Crystal	Space group	experiment	Functional	Result
Rb2Cu2TiS4	P42/mcm	a = 5.605, c = 13.154 Å (153 K, diffraction)	MS2	a 5.568 Å; c-axis lattice parameter 13.269 Å
alpha-strontium phosphate	-	a = 5.378, c = 19.754 Å (diffraction)	revPBE	a 5.520 Å; c-axis lattice parameter 20.273 Å
D022 NbAl3	I4/mmm	a = 3.848, c = 8.615 Å (tetragonal)	SCAN	a 3.826 Å; c-axis lattice parameter 8.574 Å
SmBiW2O9	Pnma	a = 32.38, b = 5.664, c = 3.996 Å (293 K, diffraction, on the paper's own axes)	revPBE	a 33.095 Å; unit-cell parameter b 5.768 Å; c-axis lattice parameter 4.099 Å
D019 yttrium trialuminide	P63/mmc	a = 6.276, c = 4.582 Å	r2SCAN0	a 6.257 Å; c-axis lattice parameter 4.617 Å
magnesium tetraboride (MgB4)	Pnma	a = 5.464, b = 4.428, c = 7.472 Å (diffraction, on the paper's own axes)	SCAN	a 5.466 Å; unit-cell parameter b 4.367 Å; c-axis lattice parameter 7.385 Å
orthorhombic antimony selenide	-	a = 11.775, b = 3.975, c = 11.626 Å (orthorhombic, 300 K, Pnma setting, powder XRD, on the paper's own axes)	SCAN	a 12.359 Å; unit-cell parameter b 3.996 Å; c-axis lattice parameter 11.509 Å
IrSn2	Fm-3m	a = 6.34 Å (cF12)	HSE	a 6.326 Å